Computed values

crystal  symmetry  system  functional  calculated electronic band gap [eV]  experiment
Cd3Te5Zn2  Imm2, no. 44  -  GGA-PBE  0.68  Zn0.40Cd0.60Te (alloy, F-43m): band gap 1.84 eV (film, 4.5 K, exciton photoluminescence plus binding energy)
(010)-oriented Na2O4Se surface  Fddd, no. 70  10.4-Å-thick slab  r²SCAN  4.10  -